DFT results

WSbO5 in Pnma
functional: DFT (PBEsol)
mean atomic volume: 16.7 Å³ per atom

ZnCdGeO3 in P4mm
functional: r2SCAN+rVV10
mean atomic volume: 14.1 Å³ per atom

Y2Ga2AlInN6 in P1
functional: PET-MAD-S 1.6+D3(BJ) (machine-learned potential)
mean atomic volume: 13.6 Å³ per atom

W2MoO9 in Cmmm, +2.4% biaxial strain in the (001) plane
functional: DFT (PBE)
mean atomic volume: 15.9 Å³ per atom

Zn2PBr in R3m, biaxial ε∥ = +2%, (0001) plane
functional: DFT (LDA)
mean atomic volume: 22.5 Å³ per atom

CuNbO3 in R-3c
functional: SevenNet-l3i5+D3(BJ) (machine-learned potential)
mean atomic volume: 11.2 Å³ per atom
measured: CuNbO3 (C2/m): volume = 13.54 Å³/atom (diffraction)

PtFeCo3Ni3 in P4mm, biaxial ε∥ = -1.5%, (001) plane
functional: DFT (PBE)
mean atomic volume: 11.5 Å³ per atom

MoNb2N3 in C2/m
functional: DFT (PBEsol)
mean atomic volume: 10.4 Å³ per atom

Mg2ZnO3 in P-3m1, biaxial ε∥ = -1.2%, (0001) plane
functional: PET-OMAD-S+D3(BJ) (machine-learned potential)
mean atomic volume: 9.1 Å³ per atom

MgCdZnO3 in P3m1
functional: DFT (PBE)
mean atomic volume: 13.7 Å³ per atom

In4Ga3As7 in R3m, R3m configuration, 14% heteroatomic pairs
functional: GFN1-xTB (tight binding)
mean atomic volume: 25.7 Å³ per atom

beta-Sn in I41/amd
functional: GFN1-xTB (tight binding)
mean atomic volume: 22.2 Å³ per atom
measured: volume = 27.05 Å³/atom (diffraction)

rocksalt AlAs in Fm-3m
functional: DFT (PBEsol)
mean atomic volume: 18.2 Å³ per atom
measured: AlAs (F-43m): volume = 22.67 Å³/atom (diffraction)

CoPd2Ni in Cm
functional: EAM (force field)
mean atomic volume: 13.1 Å³ per atom

InGaAlSb3 in P3m1
functional: PET-MAD-S 1.6 (machine-learned potential)
mean atomic volume: 31.1 Å³ per atom

MoW2S9 in Cmmm, at 4 gigapascals
functional: DFT (PBEsol)
mean atomic volume: 25.9 Å³ per atom